r2SCAN predicts that Mg on the Sn site (next to 2 Si and 2 Sn) in Sn₄Ge₃Si₅ (Pm) (substituted fraction x = 1/8) (remark: doubtful) has a substitution energy of 0.5 eV. MACE-MPA-0 (machine-learned potential) predicts that CuCrO₄ (copper chromate) (Cmcm) has a volume of 13 A^3/atom. HSE12 gives the (110) surface of MgZnSi2O6 (C2/c) (12.9 Å film) a calculated E_g (direct) of 5.664 eV. HSE06 predicts that Ni substituting for Ti in cubic SrTiO3 (Pm-3m) (25% Ni) (remark: doubtful) has a calculated maximum gap around the Fermi energy of 1.848 eV and a calculated occupied-unoccupied gap of 1.848 eV. As measured, undoped SrTiO3 (Pm-3m) has a band gap of 3.2 eV (powder, photoelectrochemical photocurrent spectrum). AM05 gives La on the Y site in YNiGe (Pnma) (substituted fraction x = 1/8) (remark: doubtful: it includes the strain energy of another functional's geometry) a substitution energy of 0.7 eV. HSE06 predicts that an YbZnSn(10-10) slab (P6₃mc) (8.0 Å thick) has a calculated bandgap energy of 0.0 eV. As measured, bulk YbZnSn (P63mc) has a band gap of 0 eV (metallic, no gap). LDA gives ScTaRuIr (F-43m) a DOS within ~0.4 eV of E_F of 0.847 states/eV per atom. r2SCAN predicts that CaRu₂As₂ (I4/mmm) has a volume of 18 A^3/atom.